## ordered ZnS₀.₂₅Se₀.₅Te₀.₂₅ in #160
PET-OMat-S (machine-learned potential) results
shear modulus (Hill average): 25.70 GPa
Young's modulus (Hill average): 66.44 GPa
elastic constant C11: 92.70 GPa
elastic constant C12: 34.29 GPa
elastic constant C13: 31.07 GPa
elastic constant C33: 102.2 GPa

## Ta2NbSiC4 in P3m1
r2SCAN results
remark: without LO-TO splitting
highest zone-center phonon frequency: 728 cm⁻¹

## As1 Cl1 Se1 in #156
PBEsol+D3+SOC results
hole mass (harmonic mean over directions): 0.629 m_e

## H2 S1 Sc2 Se1 in #164
QSGW results
theoretical smallest direct gap: 2.229 eV

## Mo3 S6 Te2 Ti1 in #156
rVV10 results
elastic constant C33: 58.09 GPa
elastic constant C44: 10.27 GPa
Poisson's ratio (Hill average): 0.271

## Hf1 Mg1 Zn6 in #123
r2SCAN results
volume: 16 Å³ per atom

## Te2 W1 in #12
r²SCAN+rVV10 results
shortest distance from W to another atom: 2.708 Å

## Cu1 Ga3 Sc2 in #156
r²SCAN+SOC results
theoretical band gap: 0.0 eV

## ordered In₀.₅Al₀.₅BN₂ in #121
DD-RSH-CAM results
theoretical band gap: 4.6 eV

## Ba2 Ni1 O6 Pd1 in #164
r2SCAN results
remark: doubtful
hole mass (harmonic mean over directions): 2.209 m_e

## ferroelectric orthorhombic HfO₂, external pressure of 5 GPa
r2SCAN results
remark: without LO-TO splitting
highest zone-center phonon frequency: 768 cm⁻¹
lab value: HfO2 (P21/c) at ambient pressure: highest zone-centre phonon = 773 cm⁻¹ (Raman scattering)

## As1 V1 Zr1 in #69
PBEsol+DMFT results
largest lasting moment of a d shell in the paramagnet: 0.210 μB
largest instantaneous moment of a d shell: 1.819 μB
mass enhancement of the quasiparticles: 1.186

## Sc2 Si1 in #189
optB88-vdW results
theoretical band gap: 0.0 eV

## RbAuSeS2 in C2/c
PBEsol results
mean electron effective mass: 0.48 electron masses

## Al1 Ga5 N1 P5 in #8
HSE06 results
theoretical band gap: 0.6 eV

## Cd2NH in R-3m
PET-OMAD-S (machine-learned potential) results
remark: without LO-TO splitting
highest zone-center phonon frequency: 714 cm⁻¹

## Al1 H5 Tl2 in #123
AFQMC results
cohesive energy: 2.329 eV/atom

## Ba2 Bi1 O6 Ta1 in #12
PBEsol results
shear modulus (Hill average): 45.49 GPa
Young's modulus (Hill average): 122.7 GPa
Poisson's ratio (Hill average): 0.348
longitudinal speed of sound in a polycrystal: 4.904 km/s
transverse speed of sound in a polycrystal: 2.365 km/s

## CaSr5As4 in P-3m1
LDA results
volume: 30 Å³ per atom

## AlGe in P-1
PET-OMat-S (machine-learned potential) results
formation energy: 0.0 eV per atom

## Mg3CdO2S2 in C2
r²SCAN-L results
remark: doubtful: it includes the strain energy of another functional's geometry
formation energy: -1.8 eV per atom

## O6 Sc1 Ta1 Zr1 in #102, (001) biaxial strain, ε = -2.4%
HSE06+BSE results
binding energy of the lowest direct exciton: 0.424 eV
refractive index at 589 nm with excitons: 2.284

## K4 O6 S1 Se1 in #156, (0001) biaxial strain, ε = -2%
r2SCAN results
theoretical band gap: 4.8 eV

## KNa4CuO2Se in P4/mmm
PBEsol results
formation energy: -1.1 eV per atom